Calculated properties

orthorhombic Ca2SnSe4 in Cmmm by HLE17 -> computed min. direct gap 0.859 eV
orthorhombic PNS2Cl6 in Immm by HSE06+D3 -> computed min. direct gap 2.895 eV, direction-averaged hole mass mh (harmonic mean) 1.647 m_0
MgHgZn3Se5 in Imm2 by HSE06 hybrid DFT -> computed min. direct gap 1.730 eV
monoclinic copper germanium sulfide, sheared by +3.38% between the [001] and [010] axes by r²SCAN0 -> computed min. direct gap 2.248 eV [lab value: unstrained Cu2GeS3 (Cc): band gap = 1.59 eV (exciton photoluminescence)]
antifluorite rubidium oxide, under an applied pressure of 1 GPa by TASK -> computed min. direct gap 4.585 eV
tetragonal C5H5NO in P4_12_12, under an applied pressure of 4 GPa by rVV10 -> computed min. direct gap 3.002 eV
tetragonal TiGeO4 in I-4, (001) in-plane biaxial strain of -0.75% by HSE06 hybrid DFT -> computed min. direct gap 6.399 eV
Cu2In2Te3S in C2, +2.4% uniaxial strain along [001], other dimensions held by HSE06 hybrid DFT -> computed min. direct gap 0.975 eV, E_strain 2.726 meV atom⁻¹, tension-positive uniaxial stress 1.810 GPa
tetragonal Sr2Cu2ZnO2S2 in I4/mmm by LDA+U -> computed min. direct gap 1.959 eV
triclinic C6H4F8N2O6 in P-1, (100) in-plane biaxial strain of -0.8% by HISS -> computed min. direct gap 7.341 eV
In6MoO12 in R-3 by GW (G0W0@HSE06) -> computed min. direct gap 4.107 eV
tetragonal Ga2SiSe in I-42d, sheared by +4.5% between the [100] and [001] axes by HSE06 hybrid DFT -> computed min. direct gap 1.742 eV, median of the energy distribution of optical transitions 4.592 eV, E_strain 7.113 meV atom⁻¹, shear stress τ 2.131 GPa